Calculated properties

- beryllium carbide Be₂C₃ in Pnnm, No. 58: HSE06 hybrid DFT calculated smallest direct gap 3.102 eV, hole effective mass mh* harmonically averaged over directions 0.853 m0
- intermetallic Zr₃Fe₈Zn in R3m, No. 160, ferromagnetic: OFR2 net spin moment 1.00 μ_B/atom
- Rb2Si2Se5 in C2/c, -1.2% biaxial strain in the (001) plane: r2SCAN meta-GGA lattice constant a 15.98 Å, cell length b 15.87 Å, lattice parameter c 9.496 Å, density 3.540 g/cm^3, mean nearest-neighbor separation 2.498 Å, shortest Si–neighbor distance in the first coordination shell 2.176 Å
- Ca2Y3TiO8 in Cm: GGA-PBEsol ΔHf -3.33 eV per atom
- strontium lead titanium oxide Sr₃PbTi₂O₉ in P-3m1, No. 164: MACE-MPA-0 (machine-learned potential) (remark: without LO-TO splitting) ω_max(Γ) 762 cm⁻¹
- Ti₂WSi₃C₆ in P3m1, No. 156: r2SCAN meta-GGA atomic volume 11.7 Å³/atom
- VSeS in R-3m, No. 166, constrained to the TaSeS lattice: rev-vdW-DF2 mean density of states in a window of roughly ±0.2 eV centred on EF 0.537 states/eV per atom, electron spin polarization in an energy window around EF 34.34 %, largest local spin magnetic moment μ_spin 1.082 Bohr magnetons
- niobium vanadium carbide Nb₂VC in P6₃/mmc, No. 194: rSCAN (remark: doubtful: it includes the strain energy of another functional's geometry) ΔHf -0.28 eV per atom
- sodium thallium indium chloride Na₂TlInCl₄ in Imma, No. 74: DFT-LDA electron band mass 0.56 m0
- dysprosium nickel antimonide DyNiSb in F-43m, No. 216: GGA-PBEsol mean density of states in a window of roughly ±0.2 eV centred on EF 2.894 states/eV per atom, mean Fermi speed 0.388 10⁵ m/s, electron spin polarization in an energy window around EF -96.21 %, largest local spin magnetic moment μ_spin 4.740 Bohr magnetons
- intermetallic Co₃Ni₃In₂ in R3m, No. 160: r2SCAN meta-GGA ΔHf 0.08 eV per atom
- indium(III) telluride in P3m1, No. 156: BEEF-vdW atomic volume 39.8 Å³/atom [experiment: In2Te3 (F-43m): volume = 35.18 Å³/atom (diffraction)]
- IrCuAl2 in Cmme, -1.6% uniaxial strain along [010]: GGA-PBEsol atomic volume 13.1 Å³/atom
- Bi6WO12 in R-3: LAK (remark: doubtful: it includes the strain energy of another functional's geometry) ΔHf -1.64 eV per atom
- CaGaNO in Pca2₁, No. 29: GGA-PBEsol electron band mass 0.31 m0
- intermetallic Nb₆Zn₇ in R-3m, No. 166: HSE06 hybrid DFT ΔHf -0.16 eV per atom
- C40 WAl₂, under 4 GPa pressure: PET-MAD-S 1.6 (machine-learned potential) atomic volume 14.7 Å³/atom
- ordered Nb₃Al₀.₅Ga₀.₅C in Amm2, No. 38, +2% isotropic strain within the (010) plane: r2SCAN meta-GGA distance from niobium to the furthest atom in its first coordination sphere 2.221 Å, lattice strain Δd/d0 of the (010) planes -2.082 %
- cadmium selenide in I-43m, No. 217, constrained to the HgSe lattice: evGW0@r2SCAN calculated band-gap energy 2.11 eV [experiment: unstrained CdSe (hexagonal, P63mc): band gap = 1.8 eV]
- zirconium iridium arsenide ZrIrAs in P4/nmm, No. 129: PET-OMat-S (machine-learned potential) lowest optical phonon frequency at Γ (imaginary shown as negative) 78.67 cm⁻¹
- intermetallic Mg₂Au₃Ag₄ in C2/m, No. 12, under 10 GPa pressure: SevenNet-0 (machine-learned potential) atomic volume 16.6 Å³/atom
- zinc-blende AlAs in F-43m: GGA-PBEsol electron band mass 0.31 m0 [experiment: electron mass = 0.71 m_e (low temperature)]
- calcium silver germanide CaAg₂Ge₂ in I4/mmm, No. 139, +1.5% isotropic strain within the (001) plane: r2SCAN meta-GGA atomic volume 20.7 Å³/atom [experiment: unstrained CaAg2Ge2 (I4/mmm): volume = 20.49 Å³/atom (diffraction)]
- ordered Sn₃Te₀.₅Se₀.₅ in Pmm2, No. 25, -0.8% isotropic strain within the (010) plane: GGA-PBEsol lattice constant a 4.289 Å, cell length b 6.037 Å, lattice parameter c 16.87 Å, density 6.986 g/cm^3, mean nearest-neighbor separation 2.977 Å, shortest Sn–neighbor distance in the first coordination shell 2.912 Å
- SiGeS4 in C2: CAM-B3LYP (remark: doubtful: it includes the strain energy of another functional's geometry) relative energy vs. I-4 ordering 2.969 meV per atom
- barium platinum nitride BaPtN in P4₂/mmc, No. 131, under +6.75% shear between [100] and [001]: BEEF-vdW mean density of states in a window of roughly ±0.2 eV centred on EF 0.330 states/eV per atom, total energy per atom referenced to zero strain 9.318 meV per atom, τ 2.048 GPa
- ScLaRu2O6 in C2/m: rSCAN (remark: doubtful: it includes the strain energy of another functional's geometry) ΔHf -2.06 eV per atom
- SnGeBi4Se8 in R3m: r2SCAN-L absorption edge at α = 10 μm⁻¹ 1.295 eV, reflectance at 589 nm 42.37 %, real refractive index (589 nm) 4.207, k (589 nm) 1.443, real refractive index (193 nm) 0.832, k (193 nm) 1.699
- arsenic telluride in Pnma, No. 62: HSE06+D3(BJ) calculated band-gap energy 0.50 eV [experiment: As2Te3 (amorphous): optical gap = 0.83 eV (298 K, Tauc gap)]
- ordered SnS₀.₄Se₀.₂Te₀.₄ in R-3m, No. 166: HSE06 hybrid DFT calculated band-gap energy 0.00 eV
- intermetallic Ta₂TiWCo₈ in P-4m2, No. 115, under 2 GPa pressure: r2SCAN meta-GGA volume change -0.883 %
- intermetallic Au₈Ag in I4/mmm, No. 139, -0.5% strain applied along the [110] axis: r2SCAN meta-GGA (remark: doubtful: the k-mesh, or the interpolation on it, may be too coarse) lattice constant a 10.45 Å, lattice parameter c 2.904 Å, mean nearest-neighbor separation 2.847 Å, shortest Au–neighbor distance in the first coordination shell 2.844 Å, distance from gold to the furthest atom in its first coordination sphere 2.904 Å, average strain perpendicular to the loading direction 0.136 %